Simulation summary

Formula	Space group	Case	Functional	Remark	Result	experimental value
Ag5CuBi2	Pm	-	PET-MAD-S 1.6 (machine-learned potential)	-	lowest optical phonon at the zone centre (negative if imaginary) 41.53 cm⁻¹	-
SrAl2SnO6	R3	-	BLYP	doubtful: it includes the strain energy of another functional's geometry	energy of formation -2.61 eV/atom	-
L12 LuAl3	-	-	LDA	doubtful	mean Fermi velocity 7.707 10⁵ m/s	-
CaPdBr6	R-3	-	RPBE	-	volume 31.0 Å³/atom	-
ordered Cd0.5Zn0.5S0.5Se0.5	P3m1	-	HSE06@PBE	-	calculated smallest direct gap 1.829 eV	Cd0.5Zn0.5S0.5Se0.5 (wurtzite, P63mc): band gap = 2.45 eV (film, 300 K, optical transmission)
anhydrous lithium hydroxide (LiOH)	P4/nmm	-	PBE0	-	calculated smallest direct gap 6.890 eV	-
Pb5ZnS5Se	P2	-	HSE06	-	calculated band gap 1.25 eV	-
Fe3PtNi2	P4/mmm	in the Fe3PtPd2 lattice	LAK	-	net moment 1.90 μB/atom	-
Sr2ZrNbO6	P4/mmm	-	PBEsol	-	density of states within about 0.2 eV of the Fermi level 0.211 states/eV per atom	-
zirconium cobalt trihydride (ZrCoH3)	Cmcm	without spin polarization	PBEsol	-	mean distance to the nearest neighbour 1.727 Å	-
Li3TaNb2O9	Cm	-	PBEsol	-	calculated smallest direct gap 3.271 eV	-
TiNb5N6	R32	-	PET-MAD-S 1.6 (machine-learned potential)	without LO-TO splitting	top optical phonon 685 cm-1	-
NaAgCl2	P-3m1	-2.25% (0001) biaxial strain	GLLB-SC	-	mean electron mass 0.47 m_e	-
CrCoNi2B4	Pm	+0.75% (001) biaxial strain	PBEsol	-	density of states within about 0.2 eV of the Fermi level 0.437 states/eV per atom; energy relative to the unstrained cell 0.933 meV/atom; mean in-plane stress, positive in tension 2.998 GPa	-
Ta4BC	P4/mcc	-	PBEsol	-	energy of formation -0.39 eV/atom	-
titanium monoaluminide (TiAl)	C2/m	-	PBEsol	-	lattice constant a 9.988 Å; lattice constant b 2.935 Å; lattice constant c 4.738 Å; density 3.921 g/cm³; mean distance to the nearest neighbour 2.738 Å; β of the conventional cell 114.1 °	TiAl (P4/mmm): density = 3.8 g/cm³ (given as specific gravity)